Simulation summary

We ran HSE06@PBE on Br3Cl3K2Re (R3m) (sheared by +1.5% between the [0001] and [1-100] axes) and found that its theoretical band gap is 2.62 eV.
When ordered Ga0.5Al0.5As0.5P0.5 (Pmm2) (under 3 GPa) is calculated with GGA-PBEsol, the theoretical band gap is 1.04 eV.
We ran PBE+D4 on ordered Mg0.5Zn0.5SiN2 (Pc) (sheared by +1.8% between the [010] and [001] axes) and found that its theoretical band gap is 3.36 eV.
When rock-salt RbCl (Fm-3m) is calculated with GW (G₀W₀@PBE), the theoretical band gap is 7.67 eV. In experiments on RbCl (Fm-3m), the band gap is 8.3 eV.
We ran SCAN on Ga3Al3AsP5 (P1) and found that its theoretical band gap is 1.82 eV.
When a sheet of SnI2 is calculated with SCAN, the theoretical band gap is 2.29 eV.
We ran HSE06@PBE on SnSi3O8 (C2) and found that its theoretical band gap is 5.29 eV.
When Pd3Sn (Pmmn) (ε_biax = +0.8% in the (100) plane) is calculated with GGA-PBEsol, the theoretical band gap is 0.00 eV.
When zinc-blende SiGe (F-43m) (-0.75% biaxial strain in the (001) plane) is calculated with PBE0@PBE, the theoretical band gap is 1.60 eV. Experimentally, Si0.5Ge0.5 (alloy, amorphous) has an optical gap of 1.45 eV (film, hydrogenated a-Si,Ge:H, about 50 at.% Ge, glow discharge, Tauc plot).
We ran r²SCAN on CrTe (Fm-3m) and found that its theoretical band gap is 0.00 eV. In the lab, CrTe (B8_1 (NiAs type), P63/mmc) shows a band gap of 0 eV (metallic, no gap).
When MgZn2O3 (P3m1) is calculated with HSE06@PBE, the theoretical band gap is 3.00 eV. In experiments on MgZn2O3 (alloy, P63mc), the band gap is 3.99 eV (film, optical transmission).
We ran GGA-PBE on spinel Al2MgS4 (ε_biax = +0.5% in the (001) plane) and found that its theoretical band gap is 2.60 eV. In the lab, unstrained Al2MgS4 (Pnma) shows a band gap of 4.14 eV (single crystal, 300 K, optical energy gap).
We ran GFN1-xTB (tight binding) on 39R-CSi (under uniaxial strain of +0.75% in the [0001] direction) and found that its theoretical band gap is 2.18 eV. Measurements on unstrained CSi (4H, P63mc) find a band gap of 3.23 eV (300 K).
We ran HSEsol on ordered Ga0.5Al0.5N (P3m1) (in the unit cell of InAlN2) and found that its theoretical band gap is 2.59 eV.
We ran GGA-PBE on AlHf2Ni2 (P4/mbm) (ε_biax = +1.6% in the (001) plane) and found that its theoretical band gap is 0.00 eV.
When BGaNP (P-6m2) (in the unit cell of AlBNP) is calculated with PBE+D3(BJ) (remark: doubtful: the gap is so narrow that the bands may be crossed or inverted), the theoretical band gap is 0.13 eV.
When vysotskite (PdS) (under 12 GPa) is calculated with HSE03, the theoretical band gap is 0.71 eV. As measured, PdS (P42/m) has a band gap of 1.6 eV (approximate, n-type).
We ran rev-vdW-DF2 on WPtS2Se2 (P3m1) and found that its theoretical band gap is 0.00 eV.
We ran DFT-LDA on ZrTiNbN3 (I4mm) (+1% biaxial strain in the (001) plane, other dimensions held) and found that its theoretical band gap is 0.00 eV.
When a sheet of HfSSe (+0.5% biaxial strain in its plane) is calculated with HSE06@PBE, the theoretical band gap is 1.61 eV.
When diamond cubic Si (Fd-3m) is calculated with HSE06@PBE, the theoretical band gap is 1.13 eV. When it is measured, the band gap is 1.12 eV (diamond cubic, 300 K, absorptance spectroscopy with Tauc analysis).
When O2Si (C2/c) is calculated with HSE, the theoretical band gap is 7.47 eV. In experiments on O2Si (phase not stated), the band gap is 9.0 eV (indirect).
We ran GGA-PBEsol on CoNi2 (P-3m1) (+2.25% shear strain between [1-100] and [0001]) and found that its theoretical band gap is 0.00 eV.
We ran rVV10 on O10PdPtSe4 (P-1) (under uniaxial strain of +0.8% in the [001] direction) and found that its theoretical band gap is 0.70 eV.
When Li8HfO6 (R-3) (+1% biaxial strain in the (0001) plane) is calculated with HSE06@PBE, the theoretical band gap is 7.05 eV.
When Au3InO2 (Pmma) is calculated with TPSS, the theoretical band gap is 0.00 eV.
When ordered Ge1.5Si1.5N4 (P-6) (ε_biax = -1% in the (0001) plane) is calculated with GGA-PBE, the theoretical band gap is 3.40 eV.
We ran GGA-PBE on ordered W0.75Mo0.25 (R-3m) ((0001) plane strained biaxially by +2%, remaining dimensions unchanged) and found that its theoretical band gap is 0.00 eV.
We ran GW (G₀W₀@PBE) on tetragonal O3PbTi (ε_biax = -1% in the (001) plane) and found that its theoretical band gap is 3.57 eV.
We ran rev-vdW-DF2 on 1T-PtS2 (in the unit cell of PtSe2) and found that its theoretical band gap is 0.40 eV. Measurements on unstrained PtS2 (P-3m1) find a band gap of 0.7 eV (powder, quoted from Hulliger).
We ran DFT-LDA on HINa2 (P4/mmm) (under 1 GPa) and found that its theoretical band gap is 0.86 eV.
We ran PBEsol0 on Ga4ScAlN6 (Cm) (-3.6% uniaxial strain along [001]) and found that its theoretical band gap is 4.38 eV.